First-principles data

Calculations on a free-standing 2D crystal of MoReSe4 (molybdenum rhenium selenide) [#59] (1L) with r²SCAN+D3(BJ) yield a theoretical E_g of 0.00 eV.
With r2SCAN, we obtain for a (110) film of LaAu2 (about 8 Å thick, with Pt for the outermost Au) a WF of 3.45 eV.
Calculations on a neutral Mo vacancy defect (Vac_Mo) (site 2 of 2) in TiMo3Te8 (titanium molybdenum telluride) [#187] (36-atom supercell, elemental reference states) with HSE06 (remark: doubtful: it includes the strain energy of another functional's geometry) yield an E_f of 4.46 eV.
With MVS, we obtain for intermetallic Ta5Mo(1 0 0) [#12] (t_film = 9.8 Å) an average DOS within approximately ±0.2 eV of the Fermi level of 0.686 states/eV per atom.
Calculations on a neutral Sn vacancy in Ti2NbSn [P4/mmm] (32-atom cell) with HSE06 yield an average DOS within approximately ±0.4 eV of the Fermi level of 0.754 states/eV per atom.
Experimentally, CuZr2Sb3 (P-4m2) has a = 3.94 Å (powder X-ray diffraction). With PBEsol, we obtain for CuZr2Sb3 (copper zirconium antimonide) [#115] an a of 3.878 Å and a unit-cell parameter c of 8.552 Å.
With mBEEF, we obtain for a neutral Fr vacancy defect (Vac_Fr) in intermetallic FrRb2Au3 [#123] (24-atom supercell, elemental reference states) (remark: doubtful: it includes the strain energy of another functional's geometry) an E_f of 2.86 eV.
Calculations on intermetallic ReAl12(0 0 1) [#204] (t_film = 3.7 Å) with r2SCAN yield an average DOS within approximately ±0.2 eV of the Fermi level of 0.529 states/eV per atom.